Simulation summary

thallium bismuth disulfide (C2/c, No. 15) by r2SCAN+rVV10 => G-modulus 13.8 GPa, Young's modulus of elasticity 35.3 GPa
LiNbIrIn (F-43m, No. 216) by DFT (r2SCAN) => G-modulus 76 GPa, Young's modulus of elasticity 198 GPa
CsLiZrSe₃ (Cmcm, No. 63), nonmagnetic calculation by DFT (r2SCAN) => G-modulus 22 GPa, Young's modulus of elasticity 54 GPa
lithium alanate (Cc, No. 9) by DFT (r2SCAN) => G-modulus 2.4 GPa, Young's modulus of elasticity 6 GPa
YScSe₂ (R-3m, No. 166), nonmagnetic calculation by DFT (r2SCAN) => G-modulus 39 GPa, Young's modulus of elasticity 101 GPa
double perovskite LiBa₂ReO₆ (Fm-3m, No. 225) by DFT (r2SCAN) => G-modulus 48.9 GPa, Young's modulus of elasticity 125 GPa
Gd₃InN (Pm-3m, No. 221) by DFT (r2SCAN) => G-modulus 60 GPa, Young's modulus of elasticity 146 GPa
Fe₅Pt₃ (Cmmm, No. 65) by DFT (r2SCAN) => G-modulus 57 GPa, Young's modulus of elasticity 155 GPa
CrVO₅ (Pnma, No. 62) by r2SCAN+rVV10 => G-modulus 35.9 GPa, Young's modulus of elasticity 85.4 GPa
half-Heusler ScPdBi (F-43m) by r2SCAN+rVV10 => G-modulus 43 GPa, Young's modulus of elasticity 112 GPa
TiFeBeSi (F-43m, No. 216) by DFT (r2SCAN) => G-modulus 98.5 GPa, Young's modulus of elasticity 255 GPa
CsCl-type LuPd by DFT (PBE) => G-modulus 37.8 GPa, Young's modulus of elasticity 101 GPa
K₃Au₃Sb₂ (R-3m, No. 166) by r2SCAN+rVV10 => G-modulus 12 GPa, Young's modulus of elasticity 31 GPa
LaRhSn₂ (Cmcm, No. 63) by DFT (r2SCAN) => G-modulus 34 GPa, Young's modulus of elasticity 90 GPa
ZrTaNi₂Si₂ (P-62m, No. 189) by DFT (r2SCAN) => G-modulus 109 GPa, Young's modulus of elasticity 276 GPa
ScTiNi₂Si₂ (Pmn2₁, No. 31) by DFT (r2SCAN) => G-modulus 86 GPa, Young's modulus of elasticity 218 GPa
PdPtSi (I-4m2, No. 119) by DFT (PBE) => G-modulus 45 GPa, Young's modulus of elasticity 126 GPa
CaPb2UO6 (P21/c) by r2SCAN+rVV10 => G-modulus 36 GPa, Young's modulus of elasticity 97 GPa
Ba₂VSi₂O₇Br (P4bm, No. 100) by r2SCAN+U => G-modulus 55 GPa, Young's modulus of elasticity 140 GPa
Mn₃IrSi (P2₁3, No. 198) by DFT (PBE) => G-modulus 73 GPa, Young's modulus of elasticity 187 GPa
RbUO₃Cl (P2₁/m, No. 11) by DFT (r2SCAN) => G-modulus 16 GPa, Young's modulus of elasticity 40 GPa
LuRu₂CP (Cmcm, No. 63) by DFT (r2SCAN) => G-modulus 83 GPa, Young's modulus of elasticity 221 GPa
LuAu₂Cd (Fm-3m, No. 225) by DFT (r2SCAN) => G-modulus 26 GPa, Young's modulus of elasticity 73 GPa
alpha-germanium(II) telluride by r2SCAN+rVV10 => G-modulus 29 GPa, Young's modulus of elasticity 68 GPa; vs observed: shear modulus 23.4 GPa (ultrasonic pulse-echo time of flight), Young's modulus 50.9 GPa (resonant ultrasound spectroscopy at room temperature)
Co₂TiSi (Fm-3m, No. 225) by DFT (r2SCAN) => G-modulus 117.3 GPa, Young's modulus of elasticity 298 GPa
PtAu₂Zn₂ (I4/mmm, No. 139), nonmagnetic calculation by DFT (r2SCAN) => G-modulus 39 GPa, Young's modulus of elasticity 109 GPa
EuAl₃B (Pm-3m, No. 221) by DFT (r2SCAN) => G-modulus 22.1 GPa, Young's modulus of elasticity 60 GPa
Y₂NiIr (Pmc2₁, No. 26), nonmagnetic calculation by DFT (r2SCAN) => G-modulus 35 GPa, Young's modulus of elasticity 94 GPa
EuAuAl (Pnma, No. 62) by DFT (r2SCAN) => G-modulus 27 GPa, Young's modulus of elasticity 71 GPa
RbLiSb₂O₆ (P-31m, No. 162) by r2SCAN+rVV10 => G-modulus 30.2 GPa, Young's modulus of elasticity 77.4 GPa
hexagonal ZrO (P-62m) by DFT (r2SCAN) => G-modulus 127 GPa, Young's modulus of elasticity 317 GPa
ZrGa4 (I4/mmm) by DFT (PBE) => G-modulus 39 GPa, Young's modulus of elasticity 100 GPa